Computed values

nickeline (NiAs) in P63/mmc
functional: r²SCAN
density: 7.87 g/cm³
energy above competing phases: 8 meV/atom
cohesive energy: 4.05 eV/atom
states at Fermi level: 0.46 per eV per atom
experiment: density = 7.8 g/cm³ (niccolite)

B1 MgSe
functional: RPA on RPBE's orbitals, for r2SCAN's lowest face
surface energy by the RPA: 0.48 J/m²

Cu6ZnSi in Fm-3m
functional: r²SCAN
formation energy: -0.1 eV per atom

Ti6IrGa in Pm-3, #200, (210)-oriented surface
functional: r²SCAN
work function: 4.0 eV

O3-type NaFeO2
functional: r2SCAN+U
volume: 11 Å³ per atom
experiment: NaFeO2 (Pna21): volume = 13.60 Å³/atom (diffraction)

Ca3AsBr3 in Pm-3m, #221
functional: r²SCAN
density: 3.47 g/cm³
energy above competing phases: 6 meV/atom
cohesive energy: 3.92 eV/atom

Sr2FeAlO6 in P4/mmm
functional: r2SCAN+U
magnetic moment: 0.4 μB per atom

RbMo3Se3 in P63/m, #176
functional: r²SCAN
magnetic moment: 0.0 μB per atom